formula; space group; case; functional; result; measured
gamma-GaSe; -; -; PBE0; calculated smallest direct gap 2.519 eV; band gap = 2.0 eV
Ga2SSe2; Imm2, No. 44; (001)-plane biaxial strain: +1%; PBEsol+D3; calculated smallest direct gap 1.245 eV; -
GeSi4C5; I-4, No. 82; lattice parameters set to SnSi4C5 values; LDA; calculated smallest direct gap 2.054 eV; -
YCuSe2; C2/m, No. 12; -; HSE; calculated smallest direct gap 2.078 eV; -
Zn5S2Se2Te; R3m, No. 160; +3% biaxial (10-10) strain at constant perpendicular cell length; HSE12+SOC; "calculated smallest direct gap 0.955 eV; energy relative to the unstrained cell 18.12 meV/atom; mean in-plane stress, positive in tension 3.968 GPa"; -
CdIn2Se4; I-42m; -; HSE; calculated smallest direct gap 1.684 eV; CdIn2Se4 (pseudocubic, P-42m): smallest direct gap = 1.72 eV (300 K, optical)
Ba3Ti2O7; Fmm2, No. 42; -2.25% strain along the [010] axis, no transverse cell relaxation; PBEsol+U; calculated smallest direct gap 2.957 eV; -
Mg2Cd3SSe4; R3m, No. 160; (0001)-plane biaxial strain: -0.75%; r²SCAN0; calculated smallest direct gap 2.961 eV; -
Al3P2Sb; I-4m2, No. 119; +2% biaxial (001) strain at constant perpendicular cell length; HSEsol; calculated smallest direct gap 1.800 eV; -
Zn2ScGa3O8; R-3m, No. 166; -; HSE; calculated smallest direct gap 4.495 eV; -
Ag3AuTeSe; R3, No. 146; (0001)-plane biaxial strain: -1.6%; HSE; "calculated smallest direct gap 1.335 eV; energy relative to the unstrained cell 3.040 meV/atom; mean in-plane stress, positive in tension -1.299 GPa"; -
Hf3GeO8; Immm, No. 71; -; DD-r²SCANH; calculated smallest direct gap 4.971 eV; -
YInSc2B2N6; Cm, No. 8; -; vdW-DF; calculated smallest direct gap 0.891 eV; -
rutile SnO2; P42/mnm; +1.2% uniaxial strain along [100]; HSE; calculated smallest direct gap 2.839 eV; unstrained SnO2 (rutile, P42/mnm): band gap = 3.5 eV
Ruddlesden-Popper Ba2SnO4; I4/mmm; +4.5% uniaxial strain along [100], other dimensions held; evGW0@r²SCAN; calculated smallest direct gap 4.787 eV; -
HfPt3S8; P-3m1, No. 164; -; LDA; calculated smallest direct gap 0.941 eV; -